Simulation summary

With r2SCAN+rVV10, we obtain for PdCdCs2Cl6 [Fm-3m, no. 225] an energy of the lowest non-ferromagnetic order relative to the ferromagnetic state of -117 meV per magnetic atom.

With DFT (PBEsol), we obtain for MnGeF6 [R-3, no. 148] a density ρ of 3.79 g/cm³.

With DFT (r2SCAN), we obtain for Au2Rb3Br [Cmmm, no. 65] a magnetization M of 0.00 μ_B/atom.

Calculations on iron diantimonide (FeSb2) [Pnnm, no. 58] with DFT (r2SCAN) yield a maximum atomic magnetic moment μ_max of 2.13 μB, a volume magnetization μ_0M of 0.00 T, an absolute spin polarisation at the Fermi level of 0.0 % and an energy of the lowest non-ferromagnetic order relative to the ferromagnetic state of -24 meV per magnetic atom.

Calculations on beryllium phosphide (Be3P2) [P42/nmc, no. 137] with diffusion Monte Carlo on cohesion (with LDA's fixed nodes) yield a DMC atomization energy per atom of 3.66 eV/atom.

With DFT (r2SCAN), we obtain for V3CN [Pnnm, no. 58] an average volume per atom of 9.9 A^3/atom.

With DFT (r2SCAN), we obtain for RhZrP [F-43m, no. 216] an average volume per atom of 17.6 A^3/atom.

Calculations on cadmium pyroborate (Cd2B2O5) [C2, no. 5] with hybrid DFT (HSE06) yield a calculated bandgap energy of 3.99 eV.

Calculations on Pt2TmLi7 [P6/mmm, no. 191] with DFT (r2SCAN) (remark: 4f moments left out) yield a magnetization M of 0.00 μ_B/atom.

With DFT (r2SCAN), we obtain for cadmium hafnate (CdHfO3) [R3c, no. 161] a magnetization M of 0.00 μ_B/atom.

With DFT (r2SCAN), we obtain for CsIO4 [I41/a] a K_0 of 19 GPa.

With hybrid DFT (HSE06), we obtain for Mg2AgCsTe3 [P42/mmc, no. 131] a calculated bandgap energy of 1.63 eV.

With hybrid DFT (HSE06), we obtain for SnKAs [P63mc, no. 186] a calculated bandgap energy of 0.84 eV. In the lab, it shows an optical gap of 0.65 eV (from a Tauc plot for an indirect gap, at an unstated temperature, by diffuse reflectance).

Calculations on Tl4CsI5 [Cmcm, no. 63] with r2SCAN+rVV10 yield a K_0 of 18 GPa.

With DFT (r2SCAN), we obtain for Mo2Sc2Fe2O13 [P312, no. 149] a formation energy from the elements of -2.29 eV/atom.

Calculations on GaFeMn2O6 [R3, no. 146] with r2SCAN+U yield a density ρ of 5.48 g/cm³ and an energy relative to competing phases of 58 meV per atom.

Calculations on trinickel silicide (Ni3Si) [Fm-3m, no. 225] with DFT (r2SCAN) yield a mismatch between the occupied Ni d states and those of Pd of 0.33 eV.

With DFT (r2SCAN), we obtain for tribarium diantimonide (Ba3Sb2) [Cmcm, no. 63] a calculated smallest direct band-gap energy E_g,dir of 0.83 eV.

With DFT (r2SCAN), we obtain for NaTl3Se4 [P4/mcc] a density ρ of 7.09 g/cm³, an energy relative to competing phases of 13 meV per atom and a cohesive energy of 2.70 eV/atom.

Calculations on PbNiO3 [Pnma] with r2SCAN+rVV10 yield a magnetization M of 0.00 μ_B/atom.

With hybrid DFT (HSE06), we obtain for TlCN [P4/nmm] a calculated bandgap energy of 2.45 eV.

With r2SCAN+rVV10, we obtain for PdTl2KCl5 [P4/mmm, no. 123] (without spin polarization) an average volume per atom of 28.5 A^3/atom.

Calculations on SrCdSb2 [Pnma] with r2SCAN+rVV10 yield a density ρ of 6.24 g/cm³, an energy relative to competing phases of 2 meV per atom, a cohesive energy of 2.92 eV/atom and a density of states at the Fermi energy of 0.07 per eV per atom.

Calculations on GdPtSi [P63/mmc] with DFT (r2SCAN) yield a density ρ of 10.30 g/cm³, an energy relative to competing phases of 28 meV per atom, a cohesive energy of 5.99 eV/atom and a density of states at the Fermi energy of 0.79 per eV per atom.